HI$_{2}$La (space group R3m, No. 160) by DFT (LDA) -> mean electron effective mass 1.21 electron masses
C$_{2}$MoN$_{2}$Ti$_{3}$ (space group Cmmm, No. 65) by DFT-PBEsol -> lowest optical phonon at the zone centre (negative if imaginary) 127.8 cm⁻¹, electron-phonon coupling constant λ 0.641, electrons' mean free path at 300 K 4.021 nm
ordered NbAs$_{0.125}$P$_{0.875}$ (space group Cmm2, No. 35) by DFT-r2SCAN -> formation energy -1.1 eV per atom
ScAgSSe (space group R3m) by LAK -> mean electron effective mass 0.78 electron masses
wurtzite boron arsenide, -0.5% biaxial strain in the (10-10) plane by DFT-PBEsol -> volume 13 Å³ per atom [measured: unstrained BAs (F-43m): volume = 13.63 Å³/atom (diffraction)]
TiSi2-type Al$_{2}$Ru, +1.5% uniaxial strain along [010] by MACE-MPA-0 (machine-learned potential) -> energy relative to the unstrained cell 2.696 meV/atom, uniaxial stress, positive in tension 4.118 GPa
L12-ordered AgCu$_{3}$ by DFT (LDA) -> lowest optical phonon at the zone centre (negative if imaginary) 145.1 cm⁻¹
Ca$_{4}$CdCuO$_{6}$ (space group C2/m, No. 12) by DFT-r2SCAN -> net magnetic moment 0.1 μB per atom
cobalt phosphosulfide (CoPS) (space group Pmn2$_{1}$, No. 31), +2% uniaxial strain along [100], other dimensions held by DFT-HSE06 -> lowest optical phonon at the zone centre (negative if imaginary) 202.2 cm⁻¹
IrMgMoRu (space group F$\bar{4}$3m, No. 216) by DFT (LDA) -> density of states within about 0.2 eV of the Fermi level 1.201 states/eV per atom, mean Fermi velocity 2.173 10⁵ m/s, elastic constant C11 237.6 GPa, elastic constant C12 260.6 GPa, elastic constant C44 101.0 GPa
Co$_{5}$Mo$_{2}$Pt (space group Amm2, No. 38) by DFT-PBEsol -> formation energy -0.1 eV per atom
C$_{3}$Cd$_{2}$ (space group C2/m, No. 12), on the lattice of Mg2C3 by DFT-PBEsol -> calculated band gap 0.0 eV
NaGaH4 (space group F-43m) by DFT-PBEsol -> calculated smallest direct gap 4.430 eV
SiTiV (space group P4/nmm, No. 129) by PET-OMat-S (machine-learned potential) -> bulk modulus 149 GPa
HfMnN$_{2}$ (space group P3m1, No. 156) by SevenNet-0 (machine-learned potential) -> bulk modulus 170 GPa
ordered In$_{0.25}$Al$_{0.75}$P$_{0.25}$Sb$_{0.75}$ (space group R3m, No. 160) by DFT-HSE06 -> calculated band gap 1.2 eV
AgCu2Sn (space group Amm2) by DFT-PBEsol -> volume 15 Å³ per atom
HgMn$_{4}$S$_{2}$Te$_{3}$ (space group R3m, No. 160), on the lattice of HgZn4S2Te3 by optB86b-vdW -> density of states within about 0.2 eV of the Fermi level 0.583 states/eV per atom, spin polarisation near the Fermi level -41.32 %, largest spin moment on one atom 4.237 μB
In$_{2}$S$_{2}$ScTe$_{2}$ (space group Cm, No. 8) by r2SCAN+SOC -> volume 27 Å³ per atom
SrNiRuSiGe (space group C2221) by DFT-HSE06 -> bulk modulus 84 GPa
calcium disulfide (CaS$_{2}$) (space group Immm, No. 71) by WC (remark: doubtful: the gap is so narrow that the bands may be crossed or inverted) -> calculated smallest direct gap 1.585 eV
ordered In$_{0.25}$Ga$_{0.5}$Al$_{0.25}$Sb (space group C2/m, No. 12) by DFT-r2SCAN (remark: without LO-TO splitting) -> highest zone-center phonon frequency 214 cm⁻¹
wurtzite cadmium selenide (space group P6$_{3}$mc, No. 186) by DFT (LDA) -> volume 27 Å³ per atom [measured: volume = 28.05 Å³/atom (diffraction)]
MgCd2ZnO4 (space group Imma) by DFT-HSE06 -> formation energy -1.5 eV per atom